Computed values

Calculations on Kr (space group P63/mmc) with DD-RSH-CAM yield a calculated minimum direct band gap of 12.55 eV. As measured, Kr (solid, Fm-3m) has a band gap of 11.62 eV (4.2 K, exciton absorption series limit).
With rev-vdW-DF2, we obtain for PbAg₂C₂O₆ (space group P3̄, no. 147) (in the CaAg₂C₂O₆ lattice) a conduction-band effective mass of 1.38 m_e.
With hybrid DFT (HSE06), we obtain for La₄Ti₃O₁₂ (space group R3̄, no. 148) (at a pressure of 3 GPa) a volume change of -1.818 %.
With mTASK, we obtain for Pd10Au2SeS (space group I4/mmm) (+2% uniaxial strain along [001], other dimensions held) an electronic DOS in a window of about ±0.4 eV centered on the Fermi energy of 0.583 states/eV per atom.
With DFT (r2SCAN), we obtain for Mg₂Y₃Tl (space group P3̄m1, no. 164) an elastic stiffness constant C33 of 116.2 GPa, an elastic stiffness constant C44 of 27.08 GPa, a Hill-averaged Poisson ratio of 0.249, a longitudinal acoustic velocity (polycrystalline average) of 4.179 km s⁻¹, a transverse elastic wave velocity in the polycrystal of 2.417 km s⁻¹ and a Debye temperature from elastic wave velocities of 265.8 K.
Calculations on Hg₅MgS₃Se₃ (space group P3m1, no. 156) with hybrid DFT (HSE06) yield a calculated minimum direct band gap of 0.323 eV.
Calculations on Ge₃SeTe₂ (space group Pmmn, no. 59) (+1% biaxial strain parallel to (100)) with hybrid DFT (HSE06) yield a maximum distance from Ge to its first-shell neighbors of 3.266 Å and a lattice strain perpendicular to the (100) planes of -0.320 %.
Calculations on CdZn₂HgSe₃Te (space group Cm, no. 8) (ordering with Cm symmetry, 50% of pairs unlike) with Stillinger-Weber (force field) yield an E − E(Cm order, 67% unlike pairs) of 2.167 meV/atom.
Calculations on Sc₃SbTe₂ (space group C2/m, no. 12) (ordered C2/m structure) with PET-OMat-S (machine-learned potential) yield a formation energy per atom of -1.07 eV/atom.
Calculations on AuIF₆ (space group Fm3̄m, no. 225) with DFT (PBEsol) (remark: without LO-TO splitting) yield a highest phonon wavenumber at q = 0 (without LO–TO splitting) of 441 cm-1.
Calculations on AgCu₂O₄ (space group Imma, no. 74) (-0.5% biaxial strain parallel to (010)) with DFT (r2SCAN) yield a lattice strain perpendicular to the (010) planes of 0.289 %.
Calculations on C₇H₅IO₂ (space group P2₁, no. 4) (at a pressure of 4.5 GPa) with vdW-DF (remark: doubtful) yield a conduction-band effective mass of 2.10 m_e.
Calculations on MnN₂Se₂ (space group P3̄m1, no. 164) with r²SCAN+rVV10 yield a magnetic moment of 0.60 μB/atom.
With hybrid DFT (HSE06), we obtain for Sr₂ZrPbO₆ (space group R3, no. 146) a calculated minimum direct band gap of 4.059 eV and a harmonic average of the effective mass of holes over crystal directions of 1.157 m_e.
Calculations on Al₅AsSe₄ (space group Immm, no. 71) with DFT (PBEsol) yield a mean atomic volume of 19.2 Å^3/atom.
With DFT (r2SCAN), we obtain for YTaN₂O (space group P4mm, no. 99) a conduction-band effective mass of 0.27 m_e.
Calculations on Rh₅Co (space group P4/mmm, no. 123) (-2% strain applied along the [001] axis) with DFT (r2SCAN) yield a magnetic moment of 0.00 μB/atom.
With hybrid DFT (HSE06), we obtain for CaCu₆Ge₂ (space group P4/mmm, no. 123) (remark: without LO-TO splitting) a highest phonon wavenumber at q = 0 (without LO–TO splitting) of 240 cm-1.
Calculations on NOCl (Tilden's reagent) (space group Pnma, no. 62) with MACE-MPA-0+D3(BJ) (machine-learned potential) yield a mean atomic volume of 20.3 Å^3/atom.
Calculations on TiNbO4 (space group C2/m) with DFT (PBEsol) yield an electronic DOS in a window of about ±0.4 eV centered on the Fermi energy of 0.528 states/eV per atom.
Calculations on BaAl₂HfO₆ (space group R32, no. 155) with QSGW yield a calculated minimum direct band gap of 5.607 eV.
Calculations on ordered GaAs₀.₄Sb₀.₆ (space group I4̄m2, no. 119) (+1.6% strain applied along the [110] axis) with hybrid DFT (HSE06) yield an average lateral strain of -0.436 %.
With DFT (LDA), we obtain for GeIn2Te4 (space group I-4) (remark: doubtful: it includes the strain energy of another functional's geometry) a formation energy per atom of -0.08 eV/atom.
Calculations on IrCo₆Ni₅ (space group Cmmm, no. 65) (+4.5% strain applied along the [001] axis) with DFT (r2SCAN) yield a maximum distance from Ir to its first-shell neighbors of 2.635 Å and an average lateral strain of -1.320 %.
Calculations on NbReSe4 (space group Pm) with vdW-DF yield a harmonic average of the effective mass of holes over crystal directions of 1.170 m_e.
With DFT (r2SCAN), we obtain for MgLaIrGe₂ (space group F222, no. 22) (ordered F222 structure) a theoretical density of 8.347 g/cm³, a mean nearest-neighbour distance of 2.657 Å, a cell parameter a of 5.980 Å, a cell parameter along the b axis of 11.04 Å and a lattice constant c of 18.11 Å.
With mTASK, we obtain for delafossite copper aluminum dioxide (space group R3̄m, no. 166) (+2% strain applied along the [0001] axis) a calculated energy band gap of 2.42 eV.
With Hartree-Fock, we obtain for BaSbO₃ (space group C2/m, no. 12) a calculated minimum direct band gap of 8.758 eV. When BaSbO3 (breathing-distorted cubic perovskite, Fm-3m) is measured, the smallest direct gap is 2.54 eV (powder, 300 K, diffuse reflectance spectroscopy).
Calculations on TaPt₆Ga (space group P4/mmm, no. 123) with PET-MAD-S 1.6 (machine-learned potential) yield a formation energy per atom of -0.63 eV/atom.
Calculations on Ca₄N₂HCl (space group R3̄m, no. 166) with DFT (PBEsol) yield a mean atomic volume of 17.1 Å^3/atom.
Calculations on Pb7S5Se2 (space group C2/m) with PBE0 yield a calculated minimum direct band gap of 1.412 eV.
With PET-OMAD-S (machine-learned potential), we obtain for Zn₂CdHg₂Se₂Te₃ (space group P1, no. 1) (ordering with P1 symmetry, 59% of pairs unlike) a G_Hill of 16.78 GPa, a modulus of elasticity (Hill average) of 44.98 GPa, a maximum zone-centre vibrational frequency of the computational cell of 203.5 cm-1, an E − E(Cm order, 54% unlike pairs) of 0.338 meV/atom, a Hill-averaged Poisson ratio of 0.341 and a longitudinal acoustic velocity (polycrystalline average) of 3.216 km s⁻¹.